cubic PtIrSi in No. 216 was studied in DFT-PBEsol, where its bulk modulus equals 259 GPa.

Within sX-LDA, a sheet of SiBiTe3 in R-3 (2 layers) is found to have a computed band gap of 1.37 eV. In the lab, bulk SiBiTe3 (R-3) shows a band gap of 0.25 eV (infrared absorption edge).